{"compound": "MoSi2-type FeAl2", "space_group": "I4/mmm", "system": "(110) surface, 6.3 Å film", "method": "DFT (PBEsol)", "remark": "doubtful", "computed band gap [eV]": 0.00}
{"compound": "CsBe2BO3F2", "space_group": "R32", "system": "neutral Be vacancy, 36-atom cell, from the pure elements", "method": "DFT (PBE)", "formation energy [eV]": 10.00}
{"compound": "In2GaAl2P5", "space_group": "Cm", "system": "neutral Al interstitial, 30-atom cell, from the pure elements", "method": "PBE+D3(BJ)", "remark": "doubtful: it includes the strain energy of another functional's geometry", "formation energy [eV]": 3.36}
{"compound": "C₂CaMgN₄(010) slab", "space_group": "C2/m, No. 12", "system": "t_film = 5.2 Å", "method": "DFT (PBEsol)", "electron affinity [eV]": 1.74}
{"compound": "MgCl2", "space_group": "Pmma", "system": "sheet, 1 layer", "method": "DFT-LDA", "hole mass (harmonic mean over directions) [m_e]": 1.083}
{"compound": "CGe₂Si₅", "space_group": "I4̄, No. 82", "method": "DFT (PBEsol)", "computed smallest direct gap [eV]": 0.164}
{"compound": "cubic Laves phase Pd₂Sr", "space_group": "Fd3̄m, No. 227", "method": "DFT (PBEsol)", "volume [Å³/atom]": 19.7, "experiment": "volume = 19.97 Å³/atom (diffraction)"}
{"compound": "WZ AsIn(101̄0) slab", "system": "t_film = 11.2 Å", "method": "PBEsol+D3", "surface energy [J/m2]": 0.64, "experiment": "AsIn (F-43m): surface energy = 0.43 J/m² (single crystal, (110) face, indentation)"}
{"compound": "B20 NiSi(001) slab", "space_group": "P2₁3, No. 198", "system": "t_film = 4.5 Å", "method": "r2SCAN meta-GGA", "work function [eV]": 4.81, "experiment": "NiSi (Pnma): work function = 4.82 eV"}
{"compound": "Al₂As₈Ga₃In₃", "space_group": "P3m1, No. 156", "system": "lead substitutional on gallium (PbGa) (site 2 of 3), 1 of 9 replaced", "method": "DFT (PBE)", "remark": "doubtful", "substitution energy [eV]": 1.07}
{"compound": "As₂BaGa₂(010) slab", "space_group": "P2₁/c, No. 14", "system": "t_film = 19.7 Å", "method": "HSE06@PBE", "electron affinity [eV]": 2.41}
{"compound": "3R-NbS₂", "space_group": "R3m, No. 160", "system": "sheet, number of layers: 5", "method": "PBE+D3(BJ)", "density of states within about 0.2 eV of the Fermi level [states/eV per atom]": 0.857}